Computed values

Task: estimate the WC result for InAl2N3 (space group P3m1) (uniaxial [0001] strain of -2%).
Answer: volume 12.0 Å3/atom

Q: What does PBEsol give for BaAlGaPo4 (space group I222)?
A: The volume is 36.2 Å3/atom.

Q: What does PBEsol give for Sc6NiRu2Ir3 (space group C2/m) (remark: doubtful: it relaxed to a cell whose proportions differ from the given one's by over 8%)?
A: The volume is 15.9 Å3/atom.

Task: estimate the r²SCAN result for InGa2Al2N5 (space group Imm2).
Answer: volume 11.7 Å3/atom

Q: What does BLYP+D3(BJ) give for Cs2Na2HgSb2 (space group R-3m)?
A: The volume is 42.5 Å3/atom.

Task: estimate the N12 result for Sn2Pb3Si3 (space group Amm2).
Answer: volume 30.8 Å3/atom

Q: What does r²SCAN+D3(BJ) give for Ba2LaNbO6 (space group C2/m) (+1% uniaxial strain along [010])?
A: The volume is 16.1 Å3/atom.
Experimentally, unstrained Ba2LaNbO6 (C2/m) has a volume of 16.10 Å³/atom (diffraction).

Task: estimate the r²SCAN result for BaCaAu2Zn2 (space group P-3m1).
Answer: volume 24.7 Å3/atom

Q: What does r²SCAN give for HgCd2SSe2 (space group P3m1)?
A: The volume is 27.9 Å3/atom.

Q: What does PBEsol give for barium zinc oxide (BaZnO2) (space group P3_121) (uniaxial [1-100] strain of -3%)?
A: The volume is 16.3 Å3/atom.
Measurements on unstrained BaZnO2 (P3121) find a volume of 16.84 Å³/atom (diffraction).

Task: estimate the OFR2 result for InAuNiSn (space group P3m1) (+1.5% (11-20) biaxial strain).
Answer: volume 19.4 Å3/atom

Q: What does r²SCAN+D3(BJ)-ATM give for kawazulite (Bi2Te2Se) (uniaxial [1-100] strain of -3%)?
A: The volume is 32.8 Å3/atom.

Task: estimate the PBEsol result for Ti2CoNi3Al6 (space group I4mm).
Answer: volume 13.0 Å3/atom

Task: estimate the PET-OMat-S (machine-learned potential) result for MgCdZn2S4 (space group Cm) (+2.4% (001) biaxial strain).
Answer: volume 22.8 Å3/atom

Q: What does rev-vdW-DF2 give for TeSeO6 (space group R-3)?
A: The volume is 11.1 Å3/atom.

Q: What does PBEsol give for L12 PtNi3 (+0.5% (001) biaxial strain)?
A: The volume is 11.7 Å3/atom.

Task: estimate the HSE06 result for rubidium tellurite (Rb2TeO3) (space group P321).
Answer: volume 23.6 Å3/atom
When Rb2TeO3 (C2/m) is measured, the volume is 22.73 Å³/atom (diffraction).

Q: What does r²SCAN give for AlGaSSe2 (space group Cc)?
A: The volume is 27.5 Å3/atom.

Task: estimate the MACE-MPA-0 (machine-learned potential) result for antiperovskite Mn3AgN (remark: not the ground state).
Answer: volume 12.4 Å3/atom
As measured, it has a volume of 12.99 Å³/atom (diffraction).

Task: estimate the PET-MAD-S 1.6 (machine-learned potential) result for NbRu2Pt (space group P4/mmm).
Answer: volume 14.8 Å3/atom

Q: What does HSEsol give for V4CrNi (space group P4/mmm)?
A: The volume is 11.9 Å3/atom.

Task: estimate the HSE12 result for Ta4ZnPd5 (space group Cmmm).
Answer: volume 15.8 Å3/atom

Task: estimate the r²SCAN result for Rh5Cu (space group P4/mmm).
Answer: volume 13.4 Å3/atom

Q: What does PET-MAD-S 1.6 (machine-learned potential) give for wurtz-stannite CZSiS?
A: The volume is 17.9 Å3/atom.
Experiment gives it a volume of 18.26 Å³/atom (296 K, diffraction).